PBEsol+SOC run on YbLu3Co8 (P-4m2) (remark: 4f moments left out) finished: density of states within about 0.4 eV of the Fermi level = 1.223 states/eV per atom, largest spin moment on one atom = 1.118 μB, largest orbital moment on one atom, in size = 0.088 μB, energy of mixing from YbCo2 and LuCo2 in the Fd-3m structure = -12.83 meV/atom
r2SCAN run on K2ThCu2S4 (C2/m), +1% biaxial strain in the (100) plane finished: theoretical smallest direct gap = 1.376 eV [lab value: unstrained K2ThCu2S4 (C2/m): optical gap 2.17 eV (at an unstated temperature, by optical spectroscopy)]
PBEsol on HSE06 bands+SOC run on Ga2AlNP2 (I-4m2) finished: hole mobility at 300 K (in the basal plane) = 145.2 cm²/(V s), hole mobility at 300 K (along c) = 97.67 cm²/(V s), hole mobility at 300 K (in the strained plane, on average) = 145.2 cm²/(V s), hole mobility at 300 K (normal to the strained plane) = 97.67 cm²/(V s)
HSE06 run on LaPdAgGa2 (I-4m2) (remark: doubtful: it relaxed to a cell whose proportions differ from the given one's by over 8%) finished: formation energy = -0.67 eV per atom
WC run on NaPbSeCl (R3m) finished: mean electron effective mass = 0.34 electron masses
PBEsol run on Rb2BaPtO4 (I-4m2) finished: elastic constant C33 = 72.80 GPa, elastic constant C44 = 10.34 GPa, Poisson's ratio (Hill average) = 0.333, longitudinal speed of sound in a polycrystal = 3.659 km/s, transverse speed of sound in a polycrystal = 1.831 km/s, elastic Debye temperature = 232.8 K
SCAN0 run on NaCaLaBr6 (P3), -1.5% equibiaxial strain in (11-20) finished: theoretical band gap = 6.00 eV
GFN1-xTB (tight binding) run on InGa3N4 (Amm2), under biaxial strain of +2% in the (001) plane, other dimensions fixed finished: energy relative to the unstrained cell = 6.920 meV/atom, mean in-plane stress, positive in tension = 3.803 GPa